A Ge atom occupying a P lattice site (8-fold site) in monoclinic Sr3P4 (space group Cc) (1/16 substitution) was studied in DFT (PBEsol), where its substitutional energy equals 1.1 eV.

Within optB88-vdW, monoclinic RuCoIrNiSi8 (space group P2/m) (remark: doubtful: it includes the strain energy of another functional's geometry) is found to have a formation energy per atom of -0.3 eV atom⁻¹.

Within DFT (PBE), a neutral Se vacancy (next to 3 Mg and 1 Zn) in MgZn3S2Se2 (space group P3m1) (32-atom cell, from the pure elements) is found to have a formation energy of 3.4 eV.

Within DFT (PBE), a (001)-oriented surface of orthorhombic Ti2MoSi6 (space group C222) (19.6 Å thin film) is found to have a calculated band-gap energy of 0.0 eV.

tetragonal RuNiAl3 (space group I4mm) was studied in PET-OMat-S (machine-learned potential), where its bulk modulus B equals 158 GPa.

A sheet of WSeS (space group C2/m) (2 layers) was studied in PBE+D3(BJ), where its ionization energy equals 5.0 eV.

alpha-cristobalite SiO2 was studied in r2SCAN meta-GGA, where its cell parameter a equals 4.982 angstrom, its unit-cell edge length c equals 6.921 angstrom, its mass per unit volume equals 2.323 g/cm³, its ⟨d_NN⟩ equals 1.612 angstrom and its mean bond length at the Si site for 4-fold coordination equals 1.613 angstrom. Measurements on it find a = 4.97, c = 6.93 Å (low cristobalite) and a density of 2.3 g/cm³ (cristobalite, listed as specific gravity).

Within DFT (PBE), an As atom occupying a S lattice site in cubic K2S (space group Fm-3m) (1/8 substitution) is found to have a substitutional energy of 3.0 eV.

A two-dimensional structure of Hf3NbS8 was studied in PET-MAD-S 1.6 (machine-learned potential) (remark: doubtful: the cell and its end members may not have kept one structure), where its mixing energy relative to isostructural HfS2 and NbS2 sheets equals 11.37 meV/atom.

A neutral Pt vacancy (next to 6 S) in a sheet of Pt4SeS7 (36-atom cell) was studied in HSE06@PBE (remark: doubtful), where its electron affinity equals 6.1 eV.

A sheet of In5GaSe4S2 (space group Cm) (1 layer) was studied in HSE06@PBE, where its calculated minimum direct band gap equals 2.420 eV.

Within DFT-LDA, a Si atom occupying an Al lattice site in C15 YAl2 (1/16 substitution) is found to have a substitutional energy of -0.1 eV.

Within DFT (PBE), monoclinic VMoCo2Ni2 (space group C2) is found to have a mean bond length at the Ni site for 12-fold coordination of 2.555 angstrom and a mean bond length at the Co site for 12-fold coordination of 2.551 angstrom.

A neutral Nb vacancy defect (next to 3 C and 3 N) in hexagonal Nb3CN2 (space group P-6m2) (24-atom supercell, referenced to the pure elements) was studied in DFT (PBEsol), where its formation energy equals 4.5 eV.

Within DFT (PBE), an Au atom occupying an Ir lattice site in tetragonal IrCu6Al (space group P4/mmm) (1/4 substitution) is found to have a substitutional energy of -0.3 eV.

Within r2SCAN+D3(BJ)-ATM, a Cl atom occupying an O lattice site in tetragonal ThO2 (space group I4/mmm) (-2% (001) epitaxial strain, dopant fraction 1/16) is found to have a substitutional energy of 7.5 eV.

The (11-20) surface of AuYS2 (space group P3m1) (6.6 Å film) was studied in revPBE, where its ionization energy equals 3.9 eV.

A (100)-oriented surface of monoclinic Al2Cu (space group C2/m) (6.7 Å thin film) was studied in DFT-LDA, where its surface energy σ equals 1.1 J/m2.

A two-dimensional structure of tetragonal CdCl2 (space group P-4m2) (2L) was studied in DFT-LDA, where its calculated minimum direct band gap equals 3.026 eV. Measurements on bulk CdCl2 (R-3m) find a band gap of 6.4 eV (single crystal, near-normal-incidence reflectance).

trigonal Mn9Cu3CN2 (space group P-3m1) was studied in DFT (PBE) (remark: doubtful: it includes the strain energy of another functional's geometry), where its ΔE_mix vs. Pm-3m Mn3CuN and Pm-3m Mn3CuC equals -5.170 meV/atom.

hexagonal ZrFe6Si6 (space group P6/mmm) was studied in TPSS (remark: not the ground state), where its D(E) averaged from about 0.4 eV below to about 0.4 eV above E_F equals 0.804 states/eV per atom, its spin polarization near the Fermi level equals -43.87 % and its highest spin moment of any atom equals 1.301 μ_B.

Within EAM (force field), the (001) surface of Au (space group Fm-3m) (10.4 Å film) is found to have a surface energy σ of 1.3 J/m2. Experiment gives Au (Fm-3m) a mean surface energy of 1.39 J/m² (at the melting point).

Within HSE06 hybrid DFT, rhombohedral ScGa3O6 (space group R3) (remark: doubtful: it includes the strain energy of another functional's geometry) is found to have a ΔE_mix vs. R-3c Sc2O3 and R-3c Ga2O3 of 20.74 meV/atom.

A Zr atom occupying a W lattice site (site 3 of 4) in monoclinic ordered W0.875Mo0.125 (space group C2/m) (1/21 substitution) was studied in r2SCAN meta-GGA, where its cell parameter a equals 10.06 angstrom, its lattice parameter b equals 3.182 angstrom, its unit-cell edge length c equals 8.995 angstrom, its average distance from the dopant site to its 8 nearest neighbors equals 2.796 angstrom and its ΔV_atom/V_atom equals 1.080 %.

Within DFT (PBEsol), orthorhombic LiSnSb (space group Cmc2_1) is found to have a cell parameter a of 4.249 angstrom, a lattice parameter b of 10.50 angstrom, a unit-cell edge length c of 6.556 angstrom, a mass per unit volume of 5.617 g/cm³, a ⟨d_NN⟩ of 2.945 angstrom and a shortest interatomic contact of 2.932 angstrom.

As substituting for Si in WGeSi (space group I4mm) (1 in 9) was studied in DFT (PBEsol), where its substitutional energy equals 0.9 eV.

monoclinic ordered W0.25Mo0.75Te1.25Se0.75 (space group Pm) was studied in DFT-LDA, where its hole effective mass (harmonic mean over directions) equals 1.642 m_e.

A neutral La vacancy in pyrochlore La2Ti2O7 (space group Fd-3m) (44-atom cell) was studied in r2SCAN meta-GGA, where its max. displacement of host atoms equals 0.259 angstrom.

An O atom occupying a C lattice site in rhombohedral ordered Hf0.5Zr0.5C (space group R-3m) (1/14 substitution) was studied in AM05, where its D(E) averaged from about 0.4 eV below to about 0.4 eV above E_F equals 0.159 states/eV per atom.

Within DFT (PBEsol), a Sc atom occupying a Sn lattice site in cubic Ba2SnTiO6 (space group Fm-3m) (1/4 substitution) is found to have a substitutional energy of -3.1 eV.

CdSn5O6 (space group Pm) was studied in DFT-LDA (remark: doubtful: it includes the strain energy of another functional's geometry), where its formation energy per atom equals -1.3 eV atom⁻¹.

A F atom occupying an O lattice site in rhombohedral CoNiO2 (space group R-3m) (x_F = 12.5%) was studied in PBE+U (remark: not the ground state; doubtful), where its D(E) averaged from about 0.4 eV below to about 0.4 eV above E_F equals 0.041 states/eV per atom, its spin polarization near the Fermi level equals -93.74 %, its net μ_spin per cell equals 19 μ_B and its highest spin moment of any atom equals 2.642 μ_B.